| Crystal | Symmetry | System | Method | Remark | Result | expt. |
|---|---|---|---|---|---|---|
| tetragonal zirconium silicon telluride | No. 129 | - | rev-vdW-DF2 | - | energy of formation -0.83 eV per atom | - |
| rhombohedral ScTi3N4 | No. 166 | (01-18) surface | RPBE | on (01−18), next to N, Sc and Ti | barrier to splitting gaseous N2 in RPBE 3.80 eV; barrier to splitting adsorbed N2 in RPBE 3.88 eV; transition-state energy for splitting N2 in RPBE 3.799 eV; energy of N2's fragments side by side in RPBE 2.85 eV | - |
| LiMnO2 | Pmmn | - | r2SCAN+U | - | energy of formation -2.17 eV per atom | formation enthalpy -839.4 kJ/mol (powder, 300 K) |
| orthorhombic Na3AgO2 | No. 72 | (121) surface | the study of adsorption in HSE06+D4 (starting from r2SCAN's structures) | - | adsorption energy of OH by HSE06+D4 0.30 eV | - |
| tetragonal Tm5Ir4Ge10 | No. 127 | (110) surface | BEEF-vdW, on RPBE's structures | - | adsorption energy of H by BEEF-vdW -0.58 eV; adsorption energy of CO by BEEF-vdW -1.61 eV; adsorption energy of H less that of CO by BEEF-vdW 1.03 eV | - |
| TaNi2Te3 | P21/m | - | r2SCAN+rVV10 | - | density 8.25 g/cm³; energy above competing phases 2 meV/atom; cohesive energy 4.62 eV/atom; states at Fermi level 0.38 per eV per atom | - |
| Mg2HgSe3 | Cmc21 | - | DD-RSH-CAM with spin-orbit coupling | - | calculated excess of the least direct gap over the band gap by DD-RSH-CAM 0.00 eV | - |
| Mg2Rh | I4/mmm | - | r2SCAN | - | volume 16.8 Å³ per atom | - |
| tetragonal LaCoB | No. 129 | - | r2SCAN | - | density 6.40 g/cm³; energy above competing phases -8 meV/atom; cohesive energy 5.32 eV/atom; states at Fermi level 0.51 per eV per atom | - |
| Sr3PbMgO6 | R-3c | no spin | r2SCAN | - | volume 14.8 Å³ per atom | - |
| monoclinic AgC3O3N2H3S | No. 14 | (10-1) surface | band alignment in G0W0 (on r2SCAN's bands) | - | ionisation energy by G0W0 8.17 eV; electron affinity by G0W0 at the most stable face 2.09 eV | - |
| orthorhombic bismuth tungstate | No. 29 | Mg atom occupying a Bi lattice site (Mg_Bi) | the study of a defect (r2SCAN, against HSE06's band edges) | - | defect's formation energy in mid-gap, under the growth that favours it 1.42 eV | - |
| tetragonal Ti4RuHg | No. 123 | - | PBEsol | - | energy of formation -0.33 eV per atom | - |
| orthorhombic BiSc3S6 | No. 62 | - | r2SCAN+rVV10 | - | volume 21.9 Å³ per atom | - |
| tetragonal AgCuZnGeTe4 | No. 82 | - | r2SCAN | - | volume 28.9 Å³ per atom | - |
| monoclinic Hf4Zn2O | No. 12 | - | r2SCAN | - | net moment 0.00 μB per atom | - |